DFT results

LaYTa₂O₈ in C2 (under biaxial strain of -0.75% in the (001) plane) was studied in r2SCAN, where its calculated smallest direct gap equals 4.721 eV.

ordered InP₀.₂₅As₀.₂₅Sb₀.₅ in P3m1 (under biaxial strain of -1.5% in the (0001) plane) was studied in PBE, where its volume equals 31.7 Å³/atom.

Within PET-OMat-S (machine-learned potential), Pd₂CoNiGe₂ in P6̄m2 is found to have a lowest optical phonon at the zone centre (negative if imaginary) of -44.47 cm⁻¹.

Within MACE-MPA-0+D3(BJ) (machine-learned potential), matlockite-type BiOCl (+4.5% strain along the [110] axis, no transverse cell relaxation) is found to have a lowest optical phonon at the zone centre (negative if imaginary) of 34.73 cm⁻¹.

Within PBE, Ba₂TiSnO₆ in Fm3̄m is found to have a lowest optical phonon at the zone centre (negative if imaginary) of 118.7 cm⁻¹.

W₂TiMoSe₈ in Pmm2 (under biaxial strain of -1% in the (010) plane) was studied in PBE, where its density of states within about 0.4 eV of the Fermi level equals 0.295 states/eV per atom.

A two-dimensional structure of InScSTe₂ was studied in PBEsol (remark: doubtful), where its ionization energy equals 4.95 eV.

NaWO₃ in Pm3̄m was studied in MACE-MPA-0 (machine-learned potential), where its volume equals 12.5 Å³/atom. Measurements on it find a volume of 11.50 Å³/atom (diffraction).

Within PBE, Ni₃Zn₃Sn₂ in Pmm2 (uniaxial strain ε = -1% along [001]) is found to have a density of states within about 0.2 eV of the Fermi level of 0.447 states/eV per atom, an energy relative to the unstrained cell of 0.183 meV/atom and a uniaxial stress, positive in tension of -0.171 GPa.

MgGeTe₃ in Pm (under biaxial strain of -1.2% in the (001) plane) was studied in rev-vdW-DF2, where its energy relative to the unstrained cell equals 1.481 meV/atom and its mean in-plane stress, positive in tension equals -0.666 GPa.

InTaCl₈ in P2 was studied in PBEsol (remark: doubtful), where its hole mass (harmonic mean over directions) equals 3.354 m_e.

Within PBE, Co₂NiSi₆ in I4/mmm (under biaxial strain of -1.2% in the (001) plane) is found to have a density of states within about 0.2 eV of the Fermi level of 0.256 states/eV per atom, an energy relative to the unstrained cell of 2.405 meV/atom and a mean in-plane stress, positive in tension of -2.451 GPa.